Within vdW-DF-cx, Zn2SSe [P3m1] is found to have a calculated max. energy gap near EF of 1.514 eV and a calculated highest occupied to lowest unoccupied eigenvalue gap of 1.514 eV.

Ag replacing Pb (Ag_Pb) in A15 Nb3Pb (1 in 8) was studied in DFT (PBE), where its lattice parameter a equals 5.351 Å, its mean distance between the dopant and its 12 nearest neighbours equals 2.954 Å and its lattice volume change on a per-atom basis equals -0.873 %.

The (001) facet of fcc elemental tin (9.5 Å film) was studied in DFT (r2SCAN), where its surface energy per unit area equals 0.28 J m⁻². When Sn (I41/amd) is measured, the mean surface energy is 0.69 J/m².

The (010) surface of LaYO3 [P21/m] (7.5 Å film) was studied in DFT (r2SCAN), where its IP equals 4.41 eV.

Within DFT (PBEsol), ScAl3O6 [P-3m1] (remark: doubtful: it includes the strain energy of another functional's geometry) is found to have an E_f of -3.17 eV atom⁻¹.

Within PBEsol+D3(BJ), F replacing O (F_O) in zinc monoxide (ZnO) (1 in 18) is found to have a calculated max. energy gap near EF of 0.891 eV and a calculated highest occupied to lowest unoccupied eigenvalue gap of 0.000 eV. Experiment gives undoped ZnO (hexagonal, P63mc) a band gap of 3.3 eV.

Ti3IrSi4 [Pm] was studied in RPBE, where its D(E) averaged from about 0.4 eV below to about 0.4 eV above EF equals 0.538 states/eV per atom.

Within DFT (PBEsol), the (001) facet of HfTi2N3 [Immm] (13.7 Å film) is found to have a work function of 3.32 eV.

A neutral Cu vacancy (V_Cu) (next to 2 Ag, 7 Al and 3 Cu) in AgCu4Al5 [Cm] (30-atom cell, from the pure elements) was studied in DFT (r2SCAN) (remark: doubtful: it includes the strain energy of another functional's geometry), where its formation enthalpy equals 0.81 eV.

Within DFT (PBE), Sc replacing Ba (Sc_Ba) in Cs2BaHfS4 [P-3m1] (1 in 4) is found to have a D(E) averaged from about 0.4 eV below to about 0.4 eV above EF of 0.634 states/eV per atom.

Within DFT (PBEsol), NaLiTaNbS6 [R3] is found to have an E_f of -1.04 eV atom⁻¹.

The (110) surface of MgCdO2 [P4/mmm] (4.6 Å film) was studied in PW91 (remark: doubtful: it includes the strain energy of another functional's geometry), where its surface energy per unit area equals 0.53 J m⁻².

Within PBE+D4, gallium(III) antimonide (GaSb) (remark: doubtful: the k-mesh, or the interpolation on it, may be too coarse) is found to have a Young's modulus (Voigt–Reuss–Hill average) of 70.31 GPa, a C11 of 71.65 GPa, a C12 of 32.17 GPa, a ν (Hill average) of 0.241, a longitudinal wave speed cL in a polycrystal of 3.860 km s⁻¹ and a Debye temperature from elastic constants of 243.6 K. In the lab, GaSb (F-43m) shows a Young's modulus of 88 GPa (zincblende, isotropic polycrystal average), a C11 of 88.4 GPa (at 298 K, from ultrasonic wave velocities), a C12 of 40.4 GPa (ZnS type, single crystal, adiabatic), a Poisson's ratio of 0.248 (isotropic average of measured elastic constants), a longitudinal speed of sound of 4.26 km/s (298 K) and a Debye temperature of 274 K (zincblende, 200 K, calorimetric).

Within DFT (PBEsol), the (11-20) surface of CsNiCl3 [P63/mmc] (10.6 Å film) is found to have a mean distance to the closest neighbouring atom of 2.557 Å, a slab thickness between the outermost nuclei of 10.20 Å and a shortest interatomic contact of 2.311 Å.

A (110)-cut slab of PtAu (about 12 Å thick ({100} on the underlying cubic axes), with Pd for the outermost Au) was studied in DFT (PBE), where its mean distance to the closest neighbouring atom equals 2.791 Å, its z_max − z_min of the atomic positions equals 9.961 Å and its dNN between a substituted site and the rest of the film equals 2.815 Å.

Within DFT (LDA), the (100) facet of In2GaP3 [Imm2] (8.0 Å film) is found to have a surface energy per unit area of 0.81 J m⁻².

Within DFT (PBE), neutral antisite In on the Ga sublattice (In_Ga) (site 1 of 2) in InGa2AlS6 [R3] (30-atom cell, from the pure elements) (remark: doubtful: it includes the strain energy of another functional's geometry) is found to have a formation enthalpy of 0.58 eV.

Within LAK, In replacing Cr (In_Cr) in WMo2CrN4 [P-3m1] (1 in 4) is found to have a D(E) averaged from about 0.4 eV below to about 0.4 eV above EF of 0.393 states/eV per atom.

The (100) facet of dibismuth triselenide (Bi2Se3) [Pnma] (17.5 Å film) was studied in DFT (LDA), where its IP equals 5.42 eV.

Within DFT (LDA), a neutral Sn vacancy (V_Sn) (site 2 of 2) in HfSn2GeO8 [Cmm2] (24-atom cell, from the pure elements) is found to have a formation enthalpy of 12.33 eV.

Within HSE06@PBE, the (100) facet of rutile hafnium(IV) oxide [P4_2/mnm] (9.7 Å film) is found to have a calculated bandgap of 6.05 eV. Measurements on bulk HfO2 (phase not stated) find a band gap of 6.0 eV.

Within MACE-MPA-0 (machine-learned potential), Ca3PI3 [I4132] is found to have an E_f of -1.64 eV atom⁻¹.

A neutral N vacancy (V_N) (site 2 of 5) in Sc5Al3N8 [P-6m2] (48-atom cell) was studied in DFT (r2SCAN) (remark: doubtful: the moment doesn't fit the electron count, so bands are partly filled on this k-mesh), where its net magnetic moment of the simulation cell (spin only) equals 0.500 μB and its highest spin magnetic moment among all atomic sites equals 0.056 μB.

A two-dimensional (2D) nanosheet of boron nitride (BN) [P-6m2] (3 layers) was studied in HSE06@PBE, where its EA equals 0.86 eV. When BN (cubic, F-43m) is measured, the electron affinity is -0.3 eV.